First-principles data

We ran PET-OMat-S (machine-learned potential) on BaFe2HfO6 [P4/mmm, #123] and found that its volume is 12.0 Å³ per atom.
When Fe2N [P-31m, #162] is calculated with SevenNet-0 (machine-learned potential), the volume is 9.4 Å³ per atom. In the lab, Fe2N (P-31m) shows a volume of 9.75 Å³/atom (diffraction).